Computed values

Hf5B6 (space group Cmmm, orthorhombic) by r2SCAN -> density 11.97 g/cm3, E_compound − E_competing phases 14 meV per atom, crystal binding energy relative to isolated atoms 7.16 eV atom⁻¹, density of states at the Fermi level 0.31 per eV per atom
Sc2PtSn (space group P21/m) by r²SCAN+rVV10 -> net magnetization 0.00 μB/atom
hexagonal delafossite CuScO2 by the RPA on the volume (on r²SCAN's orbitals) -> RPA atomic volume 12.84 Å3/atom; vs experiment: volume = 12.79 Å³/atom (300 K, diffraction)
VFe (space group Pm-3m, cubic) by r²SCAN+DMFT at 600 K with a fixed double counting, paramagnetic -> Eg (DMFT, paramagnetic) 0.0 eV, largest equal-time local moment along one axis in DMFT 1.88 μB, largest long-time local moment (z component, paramagnetic DMFT) 0.82 μB
half-Heusler TiRhSb, (110) face by r2SCAN -> γ_surf 1.68 J/m^2
Nb3Si2 (space group P4/mbm, tetragonal) by r2SCAN -> relative mass taken up as H2 in the first step 0.40 %
TeCl (space group C2/m) by rev-vdW-DF2 -> average volume per atom 29.4 Å3/atom
Zn2BeO3 (space group Imm2) by HSE06 -> net magnetization 0.00 μB/atom
Li3CrO4 (space group Pmn21) by r²SCAN+U -> enthalpy of formation -2.17 eV atom⁻¹
V2MoRe (space group Fm-3m) by r2SCAN -> B0 273 GPa
Ti6Sn2N (space group P-3m1) by r2SCAN (remark: the magnetic order is undecided) -> net magnetization 0.00 μB/atom
CaAl12Si4O27 (space group P-3, trigonal) by HSE06 -> theoretical bandgap energy 7.57 eV